AlBN₂ (P3m1, No. 156) by MACE-MPA-0 (machine-learned potential) → volume 8.3 Å³/atom
Ba₂SrHf₃O₉ (Cmmm, No. 65) by DFT (r2SCAN) → volume 14.2 Å³/atom
B1 ZrN by DFT (PBE) → volume 12.0 Å³/atom [lab value: volume 11.99 Å³/atom (diffraction)]
Al5P3As2 (Imm2) by PET-OMat-S (machine-learned potential) → volume 21.9 Å³/atom
rock-salt AgCl (Fm-3m) by PW91 → volume 22.0 Å³/atom [lab value: volume 21.33 Å³/atom (diffraction)]
LaRu₃Ge₂ (P6/mmm, No. 191) by PET-OMAD-S (machine-learned potential) → volume 17.1 Å³/atom
rhombohedral BaTiO₃ (R3m, No. 160) by DFT (PBEsol) → volume 12.8 Å³/atom [lab value: volume 12.84 Å³/atom (diffraction)]
YAl₃N₄ (Cmmm, No. 65) by MACE-MPA-0 (machine-learned potential) → volume 10.1 Å³/atom
In₂AlPAs₂ (Cm, No. 8) by PET-MAD-S 1.6 (machine-learned potential) → volume 25.5 Å³/atom
AlN (Fm-3m) by DFT (PBEsol) → volume 8.3 Å³/atom [lab value: AlN (P63mc): volume 10.43 Å³/atom (diffraction)]
InTe (P-6m2, No. 187) by MACE-MPA-0+D3(BJ) (machine-learned potential) → volume 35.2 Å³/atom [lab value: InTe (Fm-3m): volume 29.22 Å³/atom (diffraction)]
CdMg₂O₃ (R3, No. 146) by MACE-MPA-0 (machine-learned potential) → volume 13.7 Å³/atom
SbScSe₂Te (R3m, No. 160) by PET-OMat-S+D3(BJ) (machine-learned potential) → volume 26.2 Å³/atom
alpha-cristobalite-like CO2 (P41212) by DFT (PBEsol) → volume 7.5 Å³/atom [lab value: CO2 (Pa-3): volume 14.82 Å³/atom (150 K, diffraction)]
NaLaZr₂O₆ (I-42m, No. 121) by DFT (r2SCAN) (remark: doubtful) → volume 13.6 Å³/atom
InBi (P4/nmm) by PET-OMAD-S (machine-learned potential) → volume 29.0 Å³/atom [lab value: volume 29.88 Å³/atom (diffraction)]